Within DFT-r2SCAN, Mn3Be (space group I4/mmm) is found to have a net magnetic moment μ of 0.69 μB/atom.

PtTh2H3O2 (space group Immm) was studied in r2SCAN+rVV10, where its crystal density equals 11.51 g/cm^3, its energy relative to the most stable decomposition products equals 114 meV/atom, its cohesive energy E_c equals 5.85 eV atom⁻¹ and its D(E_F) equals 0.28 per eV per atom.

BiRuO3F2 (space group C2/c) was studied in DFT-r2SCAN, where its maximum on-site magnetic moment equals 1.35 μ_B, its saturation magnetisation μ_0M_s equals 0.00 T and its energy change from FM to the most stable non-FM ordering equals -174 meV per magnetic atom.

Within r2SCAN+rVV10, RuVO5 (space group P4/nmm) is found to have a calculated VBM–CBM gap of 0.00 eV.

Mg2Cd3Ge5P10 (space group I-4) (light: 520, lifetime: 1, gap: HSE06, bands: semilocal) was studied in HSE06, with r2SCAN's spin-orbit correction, where its calculated bandgap of the PV cell absorber equals 2.09 eV.

Mn3Ti8N12 (space group C2/m) was studied in DFT-PBEsol, where its enthalpy of formation equals -1.40 eV atom⁻¹.

Ba2ZrMoO6 (space group P4/mmm) (bands: r2scan) was studied in constrained RPA (on r2SCAN's bands without spin), where its constrained-RPA on-site interaction U for the frontier d manifold equals 2.7 eV, its constrained-RPA Hund's rule coupling in the frontier d manifold equals 0.28 eV, its U/W for the frontier d manifold in the constrained random-phase approximation equals 1.44 and its energy needed to transfer an electron from one ion to another, normalized by its orbitals' broadening from hopping equals 0.99.

The (10-2) surface of CoGe (space group P21/c) was studied in DFT-r2SCAN, where its WF equals 4.73 eV.

Within DFT-r2SCAN, YMn2Co2Ga2Ge2 (space group I4mm) is found to have an E(lowest non-altermagnetic order) − E(lowest altermagnetic order) of -38.6 meV per magnetic atom.

Hf2WO7 (space group P1) was studied in r2SCAN+rVV10, where its enthalpy of formation equals -3.22 eV atom⁻¹.

spinel Cu2GeO4 (space group I41/amd) was studied in r2SCAN+U+rVV10, where its maximum on-site magnetic moment equals 0.72 μ_B, its saturation magnetisation μ_0M_s equals 0.00 T and its energy change from FM to the most stable non-FM ordering equals -13 meV per magnetic atom. As measured, it has an ordered moment of 0.89 μB (for Cu, 2 K, neutron powder diffraction).

Sc2TiCoPd8 (space group P4/mmm) (j: 0.5, double counting: fixed, bands: pbesol, kelvin: 600) was studied in PBEsol+DMFT at 600 K with J = 0.5 eV and a fixed double counting, where its magnetic-ion PDOS normalized to the total DOS at the poorer DMFT gap edge (0 when the gap is absent or determined by a wide band) equals 0.00 %.

Within DFT-r2SCAN, the (10-13) surface of AlSiTe3 (space group P-31m) is found to have a surface energy per unit area of 0.12 J/m².

Pd (space group Cmcm) (no spin) was studied in DFT-r2SCAN, where its atomic volume equals 15.1 Å³/atom. Measurements on Pd (Fm-3m) find a volume of 14.75 Å³/atom (diffraction).

NbO(PO4) (space group P-1) was studied in DFT-r2SCAN, where its electronic part of the relative permittivity at the r²SCAN level equals 3.73.

Within DFT-r2SCAN, CaSc2S4 (space group Cmcm) is found to have a B_0 of 78 GPa.

ScV3O6 (space group P1) was studied in r2SCAN+U, where its net magnetic moment μ equals 0.00 μB/atom.

Within DFT-r2SCAN, HfMnSn2 (space group Cmmm) is found to have an enthalpy of formation of -0.06 eV atom⁻¹.

Mn2Sc2Se5 (space group Cm) was studied in r2SCAN+rVV10, where its crystal density equals 4.79 g/cm^3, its energy relative to the most stable decomposition products equals 18 meV/atom and its cohesive energy E_c equals 4.70 eV atom⁻¹.

Within r2SCAN+U, Ca2TiF6 (space group I4/mmm) (remark: the magnetic order is undecided) is found to have a net magnetic moment μ of 0.22 μB/atom.

AgBr (space group P-421m) was studied in DFT-r2SCAN, where its crystal density equals 6.20 g/cm^3, its energy relative to the most stable decomposition products equals 21 meV/atom and its cohesive energy E_c equals 2.54 eV atom⁻¹. Experimentally, AgBr (Fm-3m) has a cohesive energy of 496.8 kJ/mol (298 K). Experimentally, AgBr (bromargyrite, Fm-3m) has a density of 6.4772 g/cm³ (X-ray).

Within r2SCAN+rVV10, Bi2TeSe6 (space group Pnma) is found to have an enthalpy of formation of -0.22 eV atom⁻¹.

Within Slack's formula on r2SCAN's elastic constants, CsPaSe3 (space group Pm-3m) is found to have a phonon thermal conductivity at room temperature (Slack model) of 5.7 W/m-K.

Sr2C (space group Fm-3m) was studied in DFT-r2SCAN, where its calculated smallest direct gap equals 0.07 eV.

Cd3IrO6 (space group Ia-3) was studied in DFT-r2SCAN, where its crystal density equals 7.66 g/cm^3, its energy relative to the most stable decomposition products equals 83 meV/atom and its cohesive energy E_c equals 3.73 eV atom⁻¹.

Within DFT-r2SCAN, NaCrP2S6 (space group Fdd2) is found to have a current spin polarization along the optimal direction of 0.00 %, a maximum altermagnetic spin splitting of 0.00 eV, an average AM spin splitting of 0.000 eV and an E(lowest non-altermagnetic order) − E(lowest altermagnetic order) of -4.3 meV per magnetic atom.

Within DFT-r2SCAN, Zr3VPd4Pb4 (space group P-43m) is found to have a G-modulus of 43 GPa and a Young's modulus (Y) of 115 GPa.

Within the RPA on formation and cohesion (on r2SCAN's orbitals), Li2Sc3AsS4 (space group R-3m) is found to have a cohesive energy E_coh from ACFDT-RPA of 4.71 eV atom⁻¹.

Within DFT-r2SCAN, MoBe3 (space group Pm-3m) is found to have a B_0 of 175 GPa.

CuAl2SbO6 (space group P-1) was studied in r2SCAN+rVV10, where its crystal density equals 5.53 g/cm^3, its energy relative to the most stable decomposition products equals 92 meV/atom and its cohesive energy E_c equals 5.42 eV atom⁻¹.

Within r2SCAN+U, NiMoO3 (space group R3c) is found to have a net magnetic moment μ of 0.00 μB/atom.

Within r2SCAN+rVV10, Cu4OI2 (space group I-42m) is found to have a calculated smallest direct gap of 0.24 eV.